DFT results

VMo4 [R-3m] by PBEsol → average volume per atom 14.8 Å³ per atom
Ga₅Al₃P₈ [#160] by PET-OMAD-S (machine-learned potential) → average volume per atom 20.2 Å³ per atom
InGa₅P₃Bi₃ [#156] by PBEsol → average volume per atom 26.4 Å³ per atom
Y3Ag2Al [P4/mmm] by BEEF-vdW → average volume per atom 24.2 Å³ per atom
CsScCdI₆ [#149] by r²SCAN+SOC → average volume per atom 48.9 Å³ per atom
Ti2VMoC4 [R3m] by HSE06 → average volume per atom 9.6 Å³ per atom
RuPtAgAl [#216] by TM → average volume per atom 14.7 Å³ per atom
Cd₃Zn₂Se₄Te [#8], at a pressure of 6 GPa by PBEsol → average volume per atom 24.4 Å³ per atom
PbC2N2S2 [C2/c] by PBEsol → average volume per atom 18.3 Å³ per atom [experiment: volume 18.62 Å³/atom (diffraction)]
Mo₇Rh [#123] by PBEsol → average volume per atom 15.2 Å³ per atom
PdCdF₆ [#148] by PET-OMAD-S (machine-learned potential) → average volume per atom 13.7 Å³ per atom [experiment: volume 13.40 Å³/atom (diffraction)]
Ti₂Se [#194] by r2SCAN → average volume per atom 17.5 Å³ per atom [experiment: Ti2Se (Pnnm): volume 16.46 Å³/atom (diffraction)]
Ca4OS3 [Pmn21] by PBEsol → average volume per atom 24.5 Å³ per atom
RbNa2CuO2 [I4mm] by PET-MAD-S 1.6+D3(BJ) (machine-learned potential) → average volume per atom 16.7 Å³ per atom
ScGaY₂N₄ [#65] by PET-OMAD-S (machine-learned potential) → average volume per atom 12.6 Å³ per atom
CuAg₂C₃N₃S₃ [#8] by HSE12s → average volume per atom 21.7 Å³ per atom
K₃RbBeSb₂ [#160] by r2SCAN → average volume per atom 41.7 Å³ per atom
HgAs₂ [#69] by PET-MAD-S 1.6 (machine-learned potential) → average volume per atom 24.1 Å³ per atom
Mo4Al3 [P6/mmm] by r2SCAN → average volume per atom 14.9 Å³ per atom
InGa₂AlAs₄ [#38] by LDA → average volume per atom 23.5 Å³ per atom
NbMo₅W₂ [#115] by HSE06 → average volume per atom 16.0 Å³ per atom
InGa4P5 [R3m] by GFN1-xTB (tight binding) → average volume per atom 23.0 Å³ per atom
Sr₂Au₃Ge [#166] by SCAN+rVV10 → average volume per atom 21.7 Å³ per atom
TiIrGe [#187], -0.75% [0001] uniaxial strain by optB88-vdW → average volume per atom 15.3 Å³ per atom
Ba3Al2WO9 [P-3m1] by r²SCAN+D3(BJ) → average volume per atom 12.3 Å³ per atom
Sr₄SnAs [#63] by HSE06 → average volume per atom 36.1 Å³ per atom
BaZrAs2O8 [C2/m] by r2SCAN → average volume per atom 16.0 Å³ per atom
Ba₂ZrPbO₆ [#87] by PBEsol → average volume per atom 15.0 Å³ per atom
Zn2GaAl [C2/m], at 8 GPa by MACE-MPA-0 (machine-learned potential) → average volume per atom 14.9 Å³ per atom
Mo₃PtS₇Te [#156] by r²SCAN+D3(BJ) → average volume per atom 19.1 Å³ per atom
K₂Cu₂SeS [#12] by r²SCAN+D4 → average volume per atom 22.5 Å³ per atom
NaKCl₂ [#166] by r2SCAN → average volume per atom 26.1 Å³ per atom